{"compound": "B2 PtAl", "space_group": "Pm3̄m", "method": "MS2", "formation energy per atom [eV atom⁻¹]": -0.96, "experimental value": "PtAl (P213): formation enthalpy = -199.9 kJ/mol, or -1.036 eV/atom (quoted from the de Boer and Pretorius compilations)"}